Task: estimate the PBEsol result for the (001) facet of tetragonal TiGa2 (space group I4_1/amd, No. 141) (t_film = 18.1 Å).
Answer: work function 4.11 eV

Task: estimate the PBEsol result for the (001) surface of LiPoO2Br (space group P21/m) (14.3 Å film).
Answer: ionization energy 5.84 eV

Task: estimate the r2SCAN result for the (110) facet of monoclinic Mg13Mn (space group C2/m, No. 12) (t_film = 14.2 Å) (remark: not the ground state).
Answer: surface energy 0.74 J/m²

Q: What does BEEF-vdW give for cubic ordered In0.75Ga0.25P (space group Pm-3m, No. 221) (remark: doubtful: the cell and its end members may not have kept one structure)?
A: The energy of mixing from InP and GaP in the Fm-3m structure is 31.41 meV/atom.

In the lab, Ba2YTaO6 (Fm-3m) shows a band gap of 4.6 eV (powder, diffuse reflectance).
Q: What does HSE06 give for Ba2YTaO6 (space group I4/m)?
A: The calculated widest gap near the Fermi level is 5.060 eV and the calculated gap between filled and empty levels is 5.060 eV.

Q: What does GFN1-xTB (tight binding) give for the neutral Ge(C) defect in trigonal Ge3Si2C (space group P3m1, No. 156) (supercell of 54 atoms)?
A: The density of states within about 0.4 eV of the Fermi level is 0.293 states/eV per atom.

Q: What does LDA give for the In(Fe) defect in monoclinic LiSr2Fe2N3 (space group C2/c, No. 15) (1 of 8 replaced)?
A: The net spin moment of the cell is 3 μB and the largest spin moment on one atom is 2.598 μB.

Task: estimate the optPBE-vdW result for the (100) facet of tetragonal Rh3Ni (space group I4/mmm, No. 139) (t_film = 5.6 Å).
Answer: calculated band gap 0.00 eV

Q: What does LC-ωPBE give for Cd4Se3Te (space group Pc)?
A: The calculated widest gap near the Fermi level is 6.019 eV and the calculated gap between filled and empty levels is 6.019 eV.

Task: estimate the PBEsol result for tetragonal Ca4Zn2N2BiSb (space group I4/mmm, No. 139).
Answer: calculated band gap 0.00 eV

Task: estimate the PBEsol result for orthorhombic ordered Cs0.5Rb0.5Na2As0.25P0.75 (space group Fmm2, No. 42).
Answer: energy of mixing from CsRbNa4As2 and CsRbNa4P2 in the Pmm2 structure 0.210 meV/atom

Q: What does r²SCAN+SOC give for the S(C) defect (site 2 of 4) in monoclinic Zr6NbMoC8 (space group C2/m, No. 12) (1 of 24 replaced) (remark: doubtful: it includes the strain energy of another functional's geometry)?
A: The substitution energy is -1.02 eV.